Calculated properties

Within DFT-LDA, BaSn₅ (P6/mmm) is found to have a formation energy from the elements of -0.36 eV/atom. Within HSEsol, KSb (P2₁/c) is found to have a formation energy from the elements of -0.49 eV/atom. In the lab, it shows a formation enthalpy of -82.42 kJ/mol (298.15 K, National Bureau of Standards selected value). rock-salt barium monoselenide was studied in vdW-DF-cx, where its transverse optical phonon frequency at the Γ point equals 110 1/cm. Measurements on it find a zone-centre TO phonon of 100 cm⁻¹. Within revPBE+D3, L21 Ru₂TiSi is found to have a unit cell dimension a of 5.902 angstrom. As measured, it has a = 5.96 Å (L2_1, powder, XRD Rietveld refinement). Within DFT (PBE), BaHgSe₂ (Pmc2₁) is found to have a formation energy from the elements of -1.18 eV/atom. NaYbS₂ (R3̄m) was studied in HSE06+D3, where its calculated band gap equals 2.33 eV. Measurements on it find a band gap of 2.7 eV (optical absorption). Within DFT-LDA, PrCOB (Cm) (remark: of the electrons alone, at long wavelengths) is found to have a refractive index of 1.82 and a n_max − n_min of 0.0387. lanthanum tritelluride (Cmcm) was studied in PBE0, where its formation energy from the elements equals -1.23 eV/atom.